compound & space group & system & method & remark & result & lab value \\
\hline
C49 TiSi2 & Cmcm & - & DFT-PBEsol & - & DOS within ~0.2 eV of EF 0.263 states/eV per atom; direction-averaged Drude plasma frequency 3.396 eV; ρ × λ (directional average) 21.25 10⁻¹⁶ Ω m² & TiSi2 (Fddd): plasma energy 4.2 eV (Drude fit to optical constants) \\
triclinic Ca4AsP11 & P1 & ε_biax = +2% in the (100) plane, all other strains zero & GW (G0W0@PBE) & - & calculated minimum direct band gap 1.978 eV & - \\
monoclinic ScPS2Se2 & C2 & - & DFT-PBEsol & doubtful & ε∞ (isotropic average) 7.971; orientationally averaged refractive index in the long-wavelength limit 2.823 & - \\
cubic WTa3 & Pm-3n & - & DFT-PBEsol & - & volume per atom 17.4 Å³ per atom & - \\
monoclinic Nb4CN3 & P2/m & - & MACE-MPA-0 (machine-learned potential) & - & Hill-averaged shear modulus GH 157.2 GPa; E_VRH 407.6 GPa; Poisson's ratio from the Hill-averaged bulk and shear moduli 0.297; polycrystalline longitudinal sound velocity 8.197 km/s; transverse acoustic velocity vT in polycrystalline form 4.407 km/s; elastic-constant Debye temperature TD 660.3 K & - \\
tetragonal NbTl2FrS4 & I-42m & +1.6% [110] uniaxial strain & DFT-PBEsol & - & strain energy 0.021 meV/atom; uniaxial stress (tension positive) 0.020 GPa & - \\
cubic IrSb2 & Fm-3m & - & DFT (r2SCAN) & - & density 10.76 g/cm3; mean nearest-neighbour distance 2.795 Å; cell parameter a 6.456 Å; avg. NN distance at the Sb site (4 neighbors) 2.795 Å & IrSb2 (P21/c): density 10.98 g/cm³ (300 K) \\
tetragonal Ga3CuSb2Se2 & P-4m2 & - & hybrid DFT (HSE06) & - & minimum optical phonon frequency ω_min at the Γ point (imaginary modes negative) 50.66 cm-1 & - \\
InGa3PSbAs2 & Pmm2 & - & vdW-DF3-opt1 & - & volume per atom 25.0 Å³ per atom & - \\
SrCa4O5 & C2/m & +0.8% biaxial strain in the (001) plane & hybrid DFT (HSE06) & - & calculated minimum direct band gap 5.486 eV & - \\
tetragonal Zn2SrP4 & I4/mmm & - & DFT (r2SCAN) & - & density 3.921 g/cm3; mean nearest-neighbour distance 2.507 Å; cell parameter a 6.535 Å; c 6.790 Å; avg. NN distance at the Zn site (4 neighbors) 2.366 Å & - \\
orthorhombic Pb3SnSe2Te2 & Fmm2 & - & M06-SX & - & calculated band gap 0.49 eV & - \\
tetragonal AlAu2BSe4 & I-4 & - & DFT-PBEsol & - & volume per atom 21.1 Å³ per atom & - \\
orthorhombic RhIrPb2N2 & Pmmm & - & HISS & - & minimum optical phonon frequency ω_min at the Γ point (imaginary modes negative) -27.75 cm-1 & - \\
rhombohedral SrAg4Sb2 & R-3m & fixed Ag4SrAs2 cell & PET-OMat-S (machine-learned potential) & - & minimum optical phonon frequency ω_min at the Γ point (imaginary modes negative) 60.52 cm-1 & - \\
tetragonal LiF & I4/mmm & - & r2SCAN+rVV10 & - & calculated minimum direct band gap 7.880 eV & LiF (Fm-3m): band gap 13.6 eV (direct) \\
HfPbO4 & I-4m2 & - & DFT (r2SCAN) & - & density 8.305 g/cm3; mean nearest-neighbour distance 2.093 Å; cell parameter a 4.014 Å; c 11.16 Å; avg. NN distance at the Pb site (6 neighbors) 2.169 Å & - \\
NiPdP & P-62m & - & vdW-DF2 & - & DOS within ~0.2 eV of EF 0.719 states/eV per atom & - \\
triclinic AuCs3F6 & P-1 & pressure: 4 GPa & PET-OMat-S (machine-learned potential) & - & minimum optical phonon frequency ω_min at the Γ point (imaginary modes negative) 42.57 cm-1 & - \\
rock-salt AlN & - & - & AM05 & - & volume per atom 8.3 Å³ per atom & AlN (P63mc): volume 10.43 Å³/atom (diffraction) \\
monoclinic HfMg2O4 & C2/m & - & PET-OMAD-S (machine-learned potential) & - & Hill-averaged shear modulus GH 61.10 GPa; E_VRH 159.6 GPa; Poisson's ratio from the Hill-averaged bulk and shear moduli 0.306; polycrystalline longitudinal sound velocity 6.344 km/s; transverse acoustic velocity vT in polycrystalline form 3.352 km/s; elastic-constant Debye temperature TD 478.2 K & - \\
cubic SnZnF6 & Fm-3m & - & DFT (LDA) & - & formation energy -2.68 eV/atom & - \\
orthorhombic Al3Cu2AuZrSc2 & Amm2 & - & DFT-PBEsol & - & DOS within ~0.2 eV of EF 0.674 states/eV per atom; Hill-averaged shear modulus GH 48.87 GPa; E_VRH 128.6 GPa; Poisson's ratio from the Hill-averaged bulk and shear moduli 0.315; polycrystalline longitudinal sound velocity 5.333 km/s; transverse acoustic velocity vT in polycrystalline form 2.769 km/s & - \\
tetragonal Nb4TiTaSi4 & P4/m & under biaxial strain of +1% in the (001) plane & hybrid DFT (HSE06) & - & DOS within ~0.2 eV of EF 0.407 states/eV per atom; strain energy 4.132 meV/atom; average of the two in-plane principal stresses (tension taken as positive) 4.048 GPa & - \\
trigonal Al2InN3 & P-3m1 & +1.6% [11-20] uniaxial strain & DFT-PBEsol & - & calculated minimum direct band gap 2.821 eV & - \\
Li3Ag2AuF6 & C2/m & - & WC & doubtful: it includes the strain energy of another functional's geometry & formation energy -1.87 eV/atom & - \\
tetragonal GaPd2Si & P4/mmm & - & hybrid DFT (HSE06) & - & calculated band gap 0.00 eV & - \\
cubic ZnCuTiMg & F-43m & - & DFT (LDA) & - & DOS within ~0.2 eV of EF 0.505 states/eV per atom; average Fermi velocity 4.422 10⁵ m/s & - \\
Sc2SnSeS3 & Cm & - & DFT-PBEsol & doubtful: the gap is so narrow that the bands may be inverted & directionally averaged hole effective mass (harmonic mean) 0.813 m0 & - \\
orthorhombic Ti2ZrHfN4 & Pmmm & - & PBEsol+DMFT & - & largest local d moment surviving at long times in the paramagnet 0.157 Bohr magnetons; largest instantaneous d-shell magnetic moment 1.455 Bohr magnetons; mass enhancement m*/m 1.198 & - \\
BiSbNb2O8 & I-4 & - & r2SCAN+D3(BJ)-ATM & - & ε∞ (isotropic average) 6.461; orientationally averaged refractive index in the long-wavelength limit 2.542; extraordinary minus ordinary refractive index -0.184 & - \\
TeAsF & P3m1 & - & PET-MAD-S 1.6+D3(BJ) (machine-learned potential) & doubtful: it relaxed to a cell whose proportions differ from the given one's by over 8%; without LO-TO splitting & highest optical phonon frequency at Γ 246 cm-1 & - \\